{"formula": "sodium lithium iron phosphide NaLiFe2P2", "sg": "P4mm, #99", "case": "+0.5% biaxial strain in the (001) plane", "xc": "DFT-PBE", "computed band gap Eg [eV]": 0.00}
{"formula": "tungsten molybdenum oxide W3MoO12", "sg": "P4, #75", "case": "-1.5% biaxial strain in the (001) plane, other dimensions held", "xc": "HSE06@PBE", "computed band gap Eg [eV]": 2.49}
{"formula": "GeSi3", "sg": "P3m1, #156", "case": "-1% biaxial strain in the (10-10) plane", "xc": "GW (G0W0 from PBE)", "computed band gap Eg [eV]": 0.71}
{"formula": "hafnium zirconium selenide HfZrSe4", "sg": "P-4m2, #115", "xc": "GW (G0W0 from PBE)", "computed band gap Eg [eV]": 0.75}
{"formula": "scandium gallium nitride Sc2GaN3", "sg": "P-3m1, #164", "case": "-2.4% uniaxial strain along [11-20], other dimensions held", "xc": "TASK", "computed band gap Eg [eV]": 1.51}
{"formula": "Ti-Co-Cu-Ni compound TiCoCuNi", "sg": "P4mm, #99", "case": "on the lattice of TiCoCuAl", "xc": "DFT (LDA)", "computed band gap Eg [eV]": 0.00}
{"formula": "indium aluminum arsenide InAl3As4", "sg": "Cm, #8", "xc": "GW (G0W0 from PBE)", "computed band gap Eg [eV]": 1.90}
{"formula": "anti-CdCl2-type Cs2O", "sg": "R-3m", "experiment": "band gap 2.0 eV (approximate)", "xc": "DFT-PBEsol", "computed band gap Eg [eV]": 0.93}
{"formula": "C3Si2", "sg": "R3m, #160", "case": "-1% biaxial strain in the (11-20) plane", "xc": "GFN1-xTB (tight binding)", "computed band gap Eg [eV]": 0.82}
{"formula": "wurtzite cadmium(II) telluride", "case": "+1% biaxial strain in the (0001) plane", "experiment": "CdTe (P63mc): band gap 1.47 eV (film, UV-Vis absorption)", "xc": "GLLB-SC", "computed band gap Eg [eV]": 1.48}
{"formula": "anti-NiAs-type niobium(III) nitride", "experiment": "NbN (δ, cubic, Fm-3m): band gap 0 eV (a metal, no gap)", "xc": "AM05", "computed band gap Eg [eV]": 0.00}
{"formula": "GeSiO4", "sg": "Cmmm", "case": "+1.2% uniaxial strain along [001]", "xc": "HSE06@PBE", "computed band gap Eg [eV]": 4.91}
{"formula": "lithium metaniobate", "sg": "Cc, #9", "case": "at 12 GPa", "experiment": "LiNbO3 (R3c) at ambient pressure: optical gap 3.91 eV (UV absorption edge at an absorption coefficient of 20 cm-1)", "xc": "PBE0@PBE", "computed band gap Eg [eV]": 6.28}
{"formula": "sodium niobium sulfide NaNbS2", "sg": "P63/mmc, #194", "xc": "DFT-PBE", "computed band gap Eg [eV]": 0.60}
{"formula": "rhombohedral SbI3", "sg": "R-3", "experiment": "band gap 2.3 eV", "xc": "DFT (LDA)", "computed band gap Eg [eV]": 1.91}
{"formula": "niobium tungsten molybdenum sulfide NbWMo2S8", "sg": "P3m1, #156", "case": "+2% biaxial strain in the (0001) plane", "xc": "DFT (LDA)", "computed band gap Eg [eV]": 0.00}
{"formula": "cubic trilithium bismuthide", "experiment": "band gap 0.7 eV (thermal gap)", "xc": "SCAN", "computed band gap Eg [eV]": 0.49}
{"formula": "gallium monoselenide", "case": "2D form, -1.2% biaxial strain in its plane", "xc": "HSE06@PBE", "computed band gap Eg [eV]": 3.21}
{"formula": "barium hafnium zirconium oxide Ba4HfZr3O12", "sg": "Im-3m, #229", "xc": "HSE06@PBE", "computed band gap Eg [eV]": 5.16}
{"formula": "Ti4GeSi7", "sg": "C2, #5", "case": "+1% uniaxial strain along [001]", "xc": "DFT (r2SCAN)", "computed band gap Eg [eV]": 0.00}
{"formula": "GeSi5N8", "sg": "Pm", "case": "-2% biaxial strain in the (001) plane", "xc": "DFT (LDA)", "computed band gap Eg [eV]": 4.07}
{"formula": "SnCdPSb", "sg": "R3m, #160", "xc": "PW91", "computed band gap Eg [eV]": 0.00}
{"formula": "cadmium calcium fluoride CdCaF4", "sg": "Cmmm, #65", "xc": "HSE06@PBE", "computed band gap Eg [eV]": 6.57}
{"formula": "RuSi2", "sg": "Fm-3m", "xc": "rSCAN", "computed band gap Eg [eV]": 0.00}